Computed values

At the PET-MAD-S 1.6 (machine-learned potential) level, Zr₆Ag₃Al₂In (space group Cmmm) shows a shear sound speed (polycrystalline) of 2.229 km/s and a θD^el of 275.1 K.

According to HSEsol+SOC, La2Sn2Te (space group R-3m) has a density of states N(E) averaged over approximately EF ± 0.2 eV of 0.319 states/eV per atom.

At the r²SCAN level, trigonal BaSi2 (space group P-3m1) (-1.2% uniaxial strain along [0001]) shows a theoretical energy band gap of 0.00 eV. In the lab, unstrained BaSi2 (phase not stated) shows a band gap of 1.3 eV (approximate value).

At the AM05+U level, SnTiO3 (space group P21/m) (remark: doubtful) shows an electron effective mass m* of 4.40 m0.

According to HISS+SOC, AlInGa₂O₄F₄ (space group Amm2) has a theoretical energy band gap of 5.27 eV.

According to PBEsol, Pt₂PdSn (space group P4/mmm) has a phonon-induced electrical resistivity parallel to the basal plane at 300 K of 27.72 micro-ohm cm, a phonon-limited resistivity along the c axis at 300 K of 37.31 micro-ohm cm, an EPC constant λ of 0.130 and a 300 K electron mean free path of 14.82 nm.

According to GFN1-xTB (tight binding), Al₆PAs₅ (space group C222) (+0.75% (001) biaxial strain) has an average volume per atom of 21.7 Å³/atom.

According to HSE12s+SOC, HfMoGa (space group I4mm) has a theoretical energy band gap of 0.00 eV.

At the r2SCAN+D3(BJ) level, 4H-ZnS (space group P63mc) shows an average volume per atom of 19.3 Å³/atom. Experimentally, ZnS (P63mc) has a volume of 19.81 Å³/atom (4-layer polytype, diffraction).

At the r²SCAN level, K3RbCu2Sb2 (space group Pm) (remark: without LO-TO splitting) shows a highest phonon wavenumber at q = 0 (without LO–TO splitting) of 244 cm⁻¹.

According to SOGGA11, tetragonal SiS₂ (space group I-42d) (-0.8% (110) biaxial strain) has an average volume per atom of 26.2 Å³/atom. Experiment gives unstrained SiS2 (I-42d) a volume of 21.34 Å³/atom (diffraction).

At the PBEsol level, Sn₃Mg₃Se₅Te (space group P3m1) shows a direction-averaged hole mass mh (harmonic mean) of 1.045 m0.